First-principles data

| Compound | Space group | System | observed | Method | Remark | Calculated band gap [eV] |
|---|---|---|---|---|---|---|
| potassium indium sulfide (KInS$_{2}$) | C2/c | at the r2SCAN+rVV10 geometry | - | HSE06 with spin-orbit coupling | - | 3.22 |
| silver palladium oxide (Ag$_{2}$PdO$_{2}$) | Immm | r²SCAN-relaxed geometry | - | DD-RSH-CAM with spin-orbit coupling | - | 1.15 |
| scheelite-type zirconium germanate | - | - | - | revPBE+D3 | - | 3.93 |
| ceria (CeO$_{2}$) | Fm$\bar{3}$m | - | band gap 3.2 eV (fluorite, single crystal, UV-visible absorption) | vdW-DF-cx | - | 1.90 |
| LiAl(PO4)(OH) | P-1 | - | - | PBE0 | - | 8.69 |
| delafossite CuLaO$_{2}$ | - | - | - | optB86b-vdW | - | 2.53 |
| orthorhombic yttrium orthoferrite | Pnma | - | band gap 2.6 eV (n-type electrode) | B3LYP | - | 3.54 |
| rubidium titanyl arsenate | Pna2$_{1}$ | - | - | HSEsol | - | 4.97 |
| lanthanum copper oxysulfide | P4/nmm | - | band gap 3.14 eV (tetragonal layered LaCuOS-type, powder, optical absorption edge) | PBE0 | - | 3.70 |
| lithium oxide | Fm$\bar{3}$m | r²SCAN-relaxed geometry | band gap 8.0 eV (single crystal) | DFT-HSE06 | - | 6.64 |
| NaAl11O17 | P63/mmc | - | band gap 6.0 eV (β-alumina) | MS2 | - | 5.05 |
| thallium tantalum sulfide (Tl$_{3}$TaS$_{4}$) | I$\bar{4}$3m | at the r2SCAN+rVV10 geometry | optical gap 2.6 eV (optical transmittance edge) | HISS | - | 3.44 |
| In$_{2}$Li$_{2}$GeS$_{6}$ | Cc | - | band gap 3.45 eV | HSEsol | - | 3.04 |
| CdP4 | P21/c | on the r2SCAN structure | band gap 1.0 eV (monoclinic) | G₀W₀@HSE06 | - | 1.18 |
| Sr$_{2}$Si$_{5}$N$_{8}$ | Pmn2$_{1}$ | r²SCAN-relaxed geometry | band gap 4.68 eV (orthorhombic, powder, diffuse reflection spectroscopy) | GLLB-SC | - | 6.05 |
| Ho$_{2}$Ba$_{3}$P$_{4}$S$_{16}$ | Pbcn | r²SCAN-relaxed geometry | - | PBEsol-1/2 | 4f levels left out | 2.99 |
| double perovskite barium nickel tungstate | - | - | band gap 3.2 eV (powder, UV-visible diffuse reflectance) | HSE06+D3 | - | 4.60 |
| rocksalt ytterbium monosulfide | - | - | band gap 1.1 eV | MS2 | - | 0.00 |
| NaI | Fm-3m | - | band gap 5.8 eV | B3LYP | - | 4.91 |
| B1 potassium iodide | - | - | band gap 6.2 eV (B1 (NaCl-type)) | DFT-HSE06 | - | 4.88 |
| sodium manganese trifluoride | Pnma | - | - | HSE06+D3 | - | 4.95 |
| cesium antimony iodide | P$\bar{3}$m1 | at the r2SCAN+rVV10 geometry | band gap 2.05 eV (layered perovskite) | G₀W₀@HSE06 | - | 2.49 |
| beta-germanium disulfide | P2$_{1}$/c | at the r2SCAN+rVV10 geometry | GeS2 (amorphous): optical gap 3.15 eV | G₀W₀@r2SCAN, plus r2SCAN's shift by spin-orbit coupling | - | 4.10 |
| rocksalt barium selenide | Fm$\bar{3}$m | at the r2SCAN+rVV10 geometry | band gap 3.7 eV | HISS | - | 3.10 |
| lead manganese oxide (Pb$_{2}$MnO$_{4}$) | P$\bar{4}$2$_{1}$c | - | - | r2SCAN+D4 | - | 1.77 |
| thallium tantalum sulfide (Tl$_{4}$Ta$_{2}$S$_{11}$) | P$\bar{1}$ | - | - | optB86b-vdW | - | 1.36 |
| Ga$_{2}$Na$_{2}$GeS$_{6}$ | Fdd2 | - | band gap 3.1 eV (orthorhombic) | B3LYP | - | 3.88 |
| delafossite silver indium oxide | - | - | band gap 2.1 eV (3-layer polytype, powder, diffuse reflectance) | vdW-DF-cx | - | 0.30 |
| In$_{2}$BP$_{3}$O$_{12}$ | P6$_{3}$/m | r²SCAN-relaxed geometry | - | HSE06 with spin-orbit coupling | - | 6.05 |
| GaGd$_{4}$SbS$_{9}$ | Aea2 | - | band gap 2.41 eV (orthorhombic) | LAK | - | 2.81 |
| scheelite lithium gadolinium fluoride | - | - | - | optB86b-vdW | - | 4.72 |
| rocksalt barium oxide | - | - | band gap 3.8 eV | optB86b-vdW | - | 1.99 |